Simulation summary

| Compound | Symmetry | Case | Method | Remark | ω_max(Γ) [cm^-1] | experimental value |
|---|---|---|---|---|---|---|
| HgTe | F-43m, No. 216 | - | DFT (r2SCAN) | without LO-TO splitting | 101 | HgTe (zinc blende, F-43m): highest zone-centre phonon 116 cm⁻¹ (film, 1.5 K, resonant Raman scattering) |
| Ba2CaTe3 | P-3m1, No. 164 | - | DFT-PBEsol | without LO-TO splitting | 186 | - |
| MgInNO | Pmc21 | - | SevenNet-l3i5 (machine-learned potential) | without LO-TO splitting | 566 | - |
| ZnIn2SnN4 | I-4 | - | DFT (r2SCAN) | without LO-TO splitting | 623 | - |
| Mg2CdP2 | P3m1 | - | DFT-PBEsol | without LO-TO splitting | 314 | - |
| Cl | I4/m, No. 87 | - | HSE06+D3 | without LO-TO splitting | 564 | Cl (Cmce): highest zone-centre phonon 540 cm⁻¹ (15 K, Raman spectroscopy) |
| CsK2ScP2O8 | P-3m1, No. 164 | +1.2% uniaxial strain along [11-20] | DFT (r2SCAN) | without LO-TO splitting | 1160 | - |
| defect chalcopyrite MnGa2Se4 | - | - | DFT (LDA) | without LO-TO splitting | 255 | highest zone-centre phonon 255.3 cm⁻¹ (single crystal, 295 K, polarised Raman) |
| wurtzite MgTe | P63mc | +4.5% shear strain between [11-20] and [1-100] | r²SCAN+D3(BJ)-ATM | without LO-TO splitting | 270 | - |
| Ta2WN3 | Cm | - | DFT-PBEsol | without LO-TO splitting | 586 | - |
| V2Zn5Fe | C222, No. 21 | - | DFT-PBEsol | doubtful: it relaxed to a cell whose proportions differ from the given one's by over 8%; without LO-TO splitting | 298 | - |
| Sn2Si3C4Ge | P3m1, No. 156 | -0.5% uniaxial strain along [11-20] | PET-MAD-S 1.6 (machine-learned potential) | without LO-TO splitting | 864 | - |
| Hf3Zn2In | P4/mmm | +0.5% uniaxial strain along [001] | PET-OMat-S (machine-learned potential) | without LO-TO splitting | 177 | - |
| rock-salt ZrN | Fm-3m | +6.75% shear strain between [001] and [110] | DFT (r2SCAN) | without LO-TO splitting | 492 | - |
| AuAsO4 | C2/c, No. 15 | - | DFT-PBEsol | doubtful: it relaxed to a cell whose proportions differ from the given one's by over 8%; without LO-TO splitting | 832 | - |
| GaAl3N4 | R-3m, No. 166 | -0.75% uniaxial strain along [1-100] | DFT (r2SCAN) | without LO-TO splitting | 842 | - |
| Ta2Si3C4Ge | I-4m2, No. 119 | - | DFT (r2SCAN) | without LO-TO splitting | 741 | - |
| AgAlGeO4 | I-4, No. 82 | - | PET-OMAD-S (machine-learned potential) | without LO-TO splitting | 839 | - |
| LaBiSc2O6 | R3, No. 146 | - | SevenNet-l3i5 (machine-learned potential) | without LO-TO splitting | 620 | - |
| GaIn3Sb3As | Pmm2, No. 25 | - | DFT-PBEsol | without LO-TO splitting | 214 | - |
| Mg4P6Sb12S | I-43m | - | DFT-PBEsol | without LO-TO splitting | 353 | - |
| Y2AgSn | Fm-3m, No. 225 | - | DFT (r2SCAN) | without LO-TO splitting | 153 | - |
| CaZnSn | P6_3mc, No. 186 | - | DFT (r2SCAN) | without LO-TO splitting | 224 | - |
| Sr2AgSb | R-3m | - | DFT-PBEsol | without LO-TO splitting | 119 | - |
| BaHBrCl | Pm | +1% biaxial strain in the (001) plane | DFT (r2SCAN) | doubtful: two programs disagree under PBEsol; without LO-TO splitting | 4375 | - |
| Nb2TiSiC4 | P3m1, No. 156 | +0.8% uniaxial strain along [11-20] | DFT (r2SCAN) | without LO-TO splitting | 731 | - |
| KN3 | R-3m, No. 166 | - | PET-MAD-S 1.6 (machine-learned potential) | without LO-TO splitting | 2181 | KN3 (I4/mcm): highest zone-centre phonon 2002 cm⁻¹ (infrared) |
| Pt4TeS3 | Pm | - | r²SCAN+rVV10 | without LO-TO splitting | 339 | - |
| CdLaZnIn2 | I4mm, No. 107 | - | hybrid DFT (HSE06) | without LO-TO splitting | 212 | - |
| InGa3As4 | Pmm2, No. 25 | -1% biaxial strain in the (010) plane | DFT (r2SCAN) | without LO-TO splitting | 269 | - |
| K3F2Br | Immm | +3% uniaxial strain along [100] | hybrid DFT (HSE06) | without LO-TO splitting | 217 | - |
| NaInSnF6 | P312 | - | DFT (r2SCAN) | without LO-TO splitting | 544 | - |